Simulation summary

With DFT-HSE06, we obtain for Ti3TaMo8 (No. 71) a DOS near E_F (about ±0.4 eV) of 0.580 states/eV per atom.
With DFT-r2SCAN, we obtain for the point defect V_La× (16-fold site) in La3Pt7Ag2 (No. 12) (36-atom host supercell) a DOS near E_F (about ±0.4 eV) of 0.516 states/eV per atom.
With DFT-HSE06, we obtain for Sc4RuZnGa2 (R-3m) a DOS near E_F (about ±0.4 eV) of 0.359 states/eV per atom.
Calculations on the point defect Mn_Al (site 2 of 2) in D022 vanadium trialuminide (1/27 substitution) with DFT-PBEsol yield a DOS near E_F (about ±0.4 eV) of 0.398 states/eV per atom, a spin polarization around the Fermi energy of 3.14 %, a total spin moment per cell of 3.846 Bohr magnetons and a max. atomic spin moment m_s of 2.953 Bohr magnetons.
With DFT (LDA), we obtain for the point defect Ag_Cu (6-fold site) in Ti3Cu3O (No. 227) (1/12 substitution) a DOS near E_F (about ±0.4 eV) of 0.884 states/eV per atom.
Calculations on the point defect Cd_Pt in NbPt2 (No. 71) (1/18 substitution) with optPBE-vdW yield a DOS near E_F (about ±0.4 eV) of 0.562 states/eV per atom.
Calculations on LaYAlGa (No. 119) with DFT-r2SCAN yield a DOS near E_F (about ±0.4 eV) of 0.435 states/eV per atom and a mixing enthalpy with respect to Fm-3m LaYAl2 and Fm-3m LaYGa2 of 11.23 meV/atom.
Calculations on the point defect V_Ti× in TiCuAl (No. 107) (27-atom host supercell) with DFT-PBEsol yield a DOS near E_F (about ±0.4 eV) of 0.733 states/eV per atom.
With DFT-PBEsol, we obtain for NbRu2Ni (No. 123) a DOS near E_F (about ±0.4 eV) of 0.835 states/eV per atom.
Calculations on Fe substituting for Co (site 1 of 5) in RhCo4 (P-6m2) (12.5% Fe) with DFT-HSE06 (remark: doubtful: the run may have ended in a false, metastable or unconverged electronic or spin state) yield a DOS near E_F (about ±0.4 eV) of 0.294 states/eV per atom, a spin polarization around the Fermi energy of -10.12 %, a total spin moment per cell of 18.14 Bohr magnetons and a max. atomic spin moment m_s of 3.292 Bohr magnetons.
With DFT-PBEsol, we obtain for the point defect Pb_Si in A15 trimolybdenum silicide (1/8 substitution) a DOS near E_F (about ±0.4 eV) of 0.499 states/eV per atom.
Calculations on TiS (titanium monosulfide) (No. 187) with SCAN+rVV10 yield a DOS near E_F (about ±0.4 eV) of 0.266 states/eV per atom.
Calculations on the point defect In_Pd (site 4 of 4) in Y2ZrPd9 (No. 123) (1/18 substitution) with DFT-HSE06 yield a DOS near E_F (about ±0.4 eV) of 0.145 states/eV per atom.
Calculations on the point defect La_Ba in Ba2Pt8As (No. 8) (1/6 substitution) with HSEsol yield a DOS near E_F (about ±0.4 eV) of 0.368 states/eV per atom.
Calculations on the point defect V_Nb× (site 1 of 2) in TiNb2WAl12 (No. 35) (48-atom host supercell) with r²SCAN-L yield a DOS near E_F (about ±0.4 eV) of 0.261 states/eV per atom.
Calculations on L12 Fe3Ga with OFR2 yield a DOS near E_F (about ±0.4 eV) of 0.556 states/eV per atom, a spin polarization around the Fermi energy of -21.78 % and a max. atomic spin moment m_s of 2.389 Bohr magnetons. Experimentally, Fe3Ga (Fm-3m) has an ordered moment of 2.5 μB (for Fe).
Calculations on the point defect O_N (next to 3 Hf and 3 V) in Hf2TiVN4 (No. 166) (dopant: O, 6.25%) with vdW-DF2 yield a DOS near E_F (about ±0.4 eV) of 0.455 states/eV per atom, a total spin moment per cell of 0.003 Bohr magnetons and a max. atomic spin moment m_s of 0.001 Bohr magnetons.
With mBEEF, we obtain for MnRuCoSi (No. 216) a DOS near E_F (about ±0.4 eV) of 0.538 states/eV per atom, a spin polarization around the Fermi energy of 82.74 % and a max. atomic spin moment m_s of 3.157 Bohr magnetons.
Calculations on V5P3N (No. 193) with HSE12s yield a DOS near E_F (about ±0.4 eV) of 0.591 states/eV per atom.
With HISS, we obtain for the point defect Te_Sb in BaZn2Sb2 (No. 139) (1/10 substitution) a DOS near E_F (about ±0.4 eV) of 0.133 states/eV per atom.
Calculations on a neutral H interstitial in Sc4AsSb3 (Cmmm) (32-atom cell) with DFT (LDA) (remark: doubtful: the average over energy may be far from the value at the Fermi level itself, and can even change the other way) yield a DOS near E_F (about ±0.4 eV) of 0.243 states/eV per atom.
With DFT-HSE06, we obtain for the point defect Be_Pd in TaPd (No. 129) (1/16 substitution) a DOS near E_F (about ±0.4 eV) of 0.409 states/eV per atom.
With DFT-r2SCAN, we obtain for the point defect As_Ge (next to 2 Ge and 2 Sn) in SnGe4C (No. 119) (1/20 substitution) a DOS near E_F (about ±0.4 eV) of 0.161 states/eV per atom.
With OFR2, we obtain for the point defect Ca_Ga× (8-fold site) in CaIrGa3 (No. 107) (25-atom host supercell) a DOS near E_F (about ±0.4 eV) of 0.462 states/eV per atom.